Calculated properties

A nanosheet of NbMo2SSe5 (No. 8) (1-layer) was studied in r²SCAN+D3(BJ), where its density of states within about 0.2 eV of the Fermi level equals 0.375 states/eV per atom.
Sc4TaN5 (No. 71) was studied in r2SCAN meta-GGA, where its density of states within about 0.4 eV of the Fermi level equals 0.185 states/eV per atom.
In experiments on Cu3Sn (Cmcm), the volume is 14.29 Å³/atom (293 K, diffraction). Within r2SCAN meta-GGA, Cu3Sn (Pm-3m) is found to have a volume of 14.1 Å³/atom.
Within r2SCAN meta-GGA, RuCo4Cu9 (No. 187) (remark: doubtful) is found to have a bulk modulus of 178 GPa.